DFT results

| Crystal | Space group | Functional | Cell volume per atom [Å³ per atom] | observed |
|---|---|---|---|---|
| CoVO4 | Pnc2 | DFT-r2SCAN | 9 | - |
| Hf2NiP | P2_1/m, no. 11 | DFT-r2SCAN | 16 | - |
| NiCoAl2O6 | R3, no. 146 | r2SCAN+U | 9 | - |
| Ir3Sn7 | Im-3m | DFT-PBE | 22 | volume 20.45 Å³/atom (diffraction) |